Experimentally, GaP (F-43m) has a volume of 20.24 Å³/atom (diffraction). Calculations on rock salt gallium phosphide (space group Fm-3m) with optB88-vdW yield a mean atomic volume of 17.6 A^3/atom.